DFT results

Task: estimate the r2SCAN with spin-orbit coupling result for β-tantalum hemihydride in C222, no. 21.
Answer: r2SCAN mean spin splitting at EF 48 meV

Q: What does r2SCAN, of the electrons alone, at long wavelengths give for TaO(PO4) in Cc?
A: The refr. index is 1.918 and the birefringence δ is 0.281.

Task: estimate the an independent-particle absorption spectrum (r2SCAN, shifted to HSE06's gap) result for Ba3PCl3 in Pm-3m, no. 221.
Answer: threshold energy hν for an absorption coefficient of 1 per micron 1.69 eV, high-frequency dielectric constant ε∞ in the independent-particle approximation 4.19, difference in optical absorption threshold between polarizations 0.00 eV and computed offset of the absorption edge above Eg 0.00 eV

Task: estimate the DFT-r2SCAN result for Ru2La5 in C2/c, no. 15.
Answer: computed E_gap 0.00 eV

Q: What does DFT-r2SCAN give for Ni2Mg2LiSb2 in P-4m2, no. 115?
A: The ρ_calc is 5.95 g cm⁻³, the E_compound − E_competing phases is 52 meV per atom, the energy of cohesion is 3.21 eV atom⁻¹ and the N(EF) is 0.25 per eV per atom.

Task: estimate the DFT-HSE06 result for Rb2NaYSb2 in P-4m2.
Answer: computed direct band gap 2.22 eV

Task: estimate the DFT-r2SCAN result for LiH in P63/mmc.
Answer: ρ_calc 0.81 g cm⁻³
Experimentally, LiH (rock salt, Fm-3m) has a density of 0.77 g/cm³ (X-ray density).

Task: estimate the DFT-PBEsol result for Pt4NiLa3 in P-6, no. 174.
Answer: electron-phonon-coupling-weighted log-average phonon energy 9.7 meV and electron–phonon coupling constant times mean square phonon energy 39 meV²

Q: What does DFT-r2SCAN give for GaV6Si in Pm-3, no. 200?
A: The average volume per atom is 13.1 Å³ per atom.

Q: What does a calculation of effective masses (r2SCAN on HSE06+D3's structure, without spin-orbit coupling) give for AlIn2AsSe3 in P3m1, no. 156 (remark: or more)?
A: The hole effective mass in the heaviest direction is 50 m_e.

Q: What does a learned potential, harmonic, on a structure that the potential relaxed and DFT didn't give for Bi2Pd2YLi in P63/mmc, no. 194?
A: The lowest Γ-point optical phonon frequency from a machine-learned potential (negative if imaginary) is 21 1/cm, the ML-potential frequency of the top Gamma-point phonon excluding the LO shift is 308 1/cm, the lowest cell-doubling zone-boundary phonon frequency (MLIP, imaginary modes shown as negative) is 14 1/cm, the largest imaginary phonon frequency from a machine-learning potential (given as negative, 0 if none) is 0 1/cm, the highest phonon frequency from a machine-learned interatomic potential is 308 1/cm and the MLIP-predicted mean phonon wavenumber is 128 1/cm.

Task: estimate the DFT-r2SCAN result for thallous molybdate in C2, no. 5.
Answer: computed direct band gap 3.63 eV and computed band gap in the presence of spin-orbit coupling 3.34 eV

Q: What does r2SCAN+rVV10 give for Mn2CaN2 in P-3m1, no. 164?
A: The ρ_calc is 4.74 g cm⁻³ and the energy of cohesion is 4.53 eV atom⁻¹.

Q: What does r2SCAN with independent particles and HSE06's gap, at long wavelengths give for SnHfBa2O6 in Fm-3m, no. 225?
A: The long-wavelength birefringence in the independent-particle approximation is 0.000 and the long-wavelength refractive index (IPA) is 1.99.

Task: estimate the DFT-r2SCAN result for VTaH4 in I41/amd, no. 141.
Answer: largest atomic magnetic moment 1.14 μ_B, μ_0M_s 0.00 T, modulus of the electron spin polarization P(EF) 0.0 % and ferromagnetic stabilization energy relative to the lowest competing magnetic order -31 meV per magnetic atom

Q: What does rev-vdW-DF2 give for Nb2NCl2 in R-3m, no. 166?
A: The ρ_calc is 5.28 g cm⁻³, the E_compound − E_competing phases is 125 meV per atom and the N(EF) is 0.70 per eV per atom.

Q: What does r2SCAN with independent particles and HSE06's gap give for SnNa2I4 in P-1, no. 2 (gap: HSE06, wavelength: 589, thickness: 500)?
A: The difference in optical absorption threshold between polarizations is 0.87 eV, the absorption coefficient at 589 nm is 0.00 per μm, the theoretical maximum solar cell efficiency for a film 500 nm thick is 13.4 % and the high-frequency dielectric constant ε∞ in the independent-particle approximation is 4.80.

Q: What does DFT-r2SCAN give for In2TeSe in R3m, no. 160?
A: The minimum directional electron effective mass is 0.109 m_e, the maximum directional electron effective mass is 0.157 m_e, the conduction-band density of states effective mass is 0.131 m_e, the splitting between the lowest and next conduction bands at the conduction band minimum is 1.97 eV, the hole effective mass in the lightest direction is 0.13 m_e and the hole effective mass in the heaviest direction is 1.736 m_e.

Q: What does DFT-r2SCAN give for K2O2 in P-62m?
A: The total (electronic + ionic) dielectric constant is 6.2.

Q: What does DFT-r2SCAN give for lithium orthoantimonate in I4/mmm, no. 139?
A: The average volume per atom is 9.1 Å³ per atom.
As measured, Li3SbO4 (P2/c) has a volume of 9.49 Å³/atom (293 K, diffraction).

Task: estimate the DFT-r2SCAN result for PdTiB in Cmcm, no. 63.
Answer: enthalpy of formation -0.81 eV atom⁻¹

Q: What does DFT-r2SCAN give for In2IBr in Pmma?
A: The average in-plane hole effective mass (r2SCAN) is 0.21 m_e.

Q: What does r2SCAN+rVV10 give for CaSiI4 in P21/m, no. 11?
A: The conduction-band density of states effective mass is 2.24 m_e, the minimum directional electron effective mass is 0.23 m_e, the splitting between the lowest and next conduction bands at the conduction band minimum is 0.21 eV, the DOS effective mass md* for holes is 4.73 m_e, the hole effective mass in the lightest direction is 0.81 m_e and the hole effective mass in the heaviest direction is 8.57 m_e.

Q: What does DFT-r2SCAN give for MoRbCsO4 in P-3m1, no. 164?
A: The average volume per atom is 21.8 Å³ per atom.

Q: What does DFT-HSE06 give for Sr2NaIO6 in P21/c, no. 14?
A: The computed direct band gap is 4.83 eV.

Task: estimate the DFT-HSE06 result for MoBi6O12 in R-3, no. 148.
Answer: computed E_gap 2.70 eV

Task: estimate the r2SCAN+rVV10, averaged at 300 K result for AlGaSb2 in Pmc21, no. 26.
Answer: ⟨mh*⟩ 0.48 m_e

Q: What does PBE, for the best-conducting or the mean polarisation give for MgHg in Pm-3m (wavelength: 633, thickness: 10)?
A: The Epl of the lowest plasmon mode (best-conducting or average polarization) is 8.60 eV.

Task: estimate the DD-r2SCANH with spin-orbit coupling result for 2H-CuScO2 in P63/mmc.
Answer: computed E_gap 4.01 eV
As measured, CuScO2 (phase not stated) has a band gap of 3.5 eV.

Q: What does DFT-r2SCAN give for Ti3Cr2CN4 in Immm, no. 71?
A: The net magnetization is 0.00 μB per atom.

Q: What does r2SCAN+rVV10 give for Pb3As2 in R-3m, no. 166?
A: The net magnetization is 0.00 μB per atom.

Task: estimate the DFT-r2SCAN result for ScSbSi2Te6 in R3, no. 146.
Answer: hole effective mass in the heaviest direction 1.14 m_e, energy separation between the highest and second-highest valence bands at the VBM k-point 0.65 eV, minimum CB to CB+1 separation ΔE_min around the CBM 0.32 eV, minimum splitting between the top two valence bands near the VBM 0.39 eV and conduction-band complexity factor from r2SCAN 6.2